We ran DFT (r2SCAN) on ZnHgCd2SeTe3 in Pmm2 and found that its calculated bandgap energy is 0.69 eV.
We ran DFT (PBEsol) on L10 FeNi ([001]–[110] shear strain: +2.25%) and found that its calculated bandgap energy is 0.00 eV.
When diindium selenide (In2Se) in C2/m is calculated with hybrid DFT (HSE06), the calculated bandgap energy is 0.00 eV.
When K2Ti4O9 in C2/m (+1.2% uniaxial strain along [010]) is calculated with DD-RSH-CAM, the calculated bandgap energy is 6.58 eV. Experimentally, unstrained K2Ti4O9 (C2/m) has a band gap of 3.54 eV (optical absorption edge).
We ran DFT (r2SCAN) on Zn3Cd2Mg3Se8 in Cm (P = 12 GPa) and found that its calculated bandgap energy is 2.14 eV.
When MgIrSrBa in R3m ((0001) in-plane biaxial strain of -1.2%) is calculated with OFR2, the calculated bandgap energy is 0.00 eV.
We ran WC on antiperovskite SnCa3O in Pm-3m (+1.5% [111] uniaxial strain, lateral dimensions fixed) (remark: doubtful) and found that its calculated bandgap energy is 0.00 eV.
We ran hybrid DFT (HSE06) on BeHg4Se5 in I-4 (+0.8% biaxial strain in the (100) plane) and found that its calculated bandgap energy is 0.54 eV.
We ran hybrid DFT (HSE06) on ordered Mg0.25Cd0.75O in Cmmm (Immm site ordering) and found that its calculated bandgap energy is 1.34 eV.
When GeSi5 in P3m1 (+2.4% uniaxial strain parallel to [11-20]) is calculated with DFT (r2SCAN), the calculated bandgap energy is 0.16 eV.
When AlTl2MgCa in I-4m2 is calculated with rSCAN, the calculated bandgap energy is 0.00 eV.
When PbMgSSe in R3m (+1.2% uniaxial strain parallel to [0001]) is calculated with GLLB-SC, the calculated bandgap energy is 1.51 eV.
When CuZn7O8 in P4/mmm ((110) in-plane biaxial strain of +1%) is calculated with hybrid DFT (HSE06) (remark: doubtful), the calculated bandgap energy is 0.95 eV.
We ran DFT (r2SCAN) on Pt4MgGa5 in Cm and found that its calculated bandgap energy is 0.00 eV.
When 3R-Nb2CS2 (-1.6% uniaxial strain parallel to [11-20]) is calculated with mBEEF, the calculated bandgap energy is 0.00 eV. Measurements on unstrained Nb2CS2 (MXene) find a band gap of 0 eV (a metal, no gap).
We ran hybrid DFT (HSE06) on TiTa2SiC4 in P3m1 (P3m1 chemical order, 20% hetero-pairs) and found that its calculated bandgap energy is 0.00 eV.
When PuNaCO5 in P63/mmc is calculated with hybrid DFT (HSE06), the calculated bandgap energy is 4.42 eV.
We ran WC on CuPd2Pt3 in P-3m1 (P = 3 GPa) and found that its calculated bandgap energy is 0.00 eV.
We ran revPBE0 on In2Al4As3P3 in P3m1 (+1.5% biaxial strain in the (0001) plane) and found that its calculated bandgap energy is 2.35 eV.
When AlInSe3 in R3m is calculated with TASK, the calculated bandgap energy is 2.43 eV.
When FeCo2Pb in Fm-3m (on the lattice of FeCo2Ga) is calculated with hybrid DFT (HSE06), the calculated bandgap energy is 0.00 eV.
We ran hybrid DFT (HSE06) on VSnF5 in Immm (FM ordering) and found that its calculated bandgap energy is 2.62 eV.
When NiCoGe in I4mm is calculated with DFT (r2SCAN), the calculated bandgap energy is 0.00 eV.
We ran revPBE0 on auric chloride (AuCl3) in P21/c and found that its calculated bandgap energy is 3.11 eV.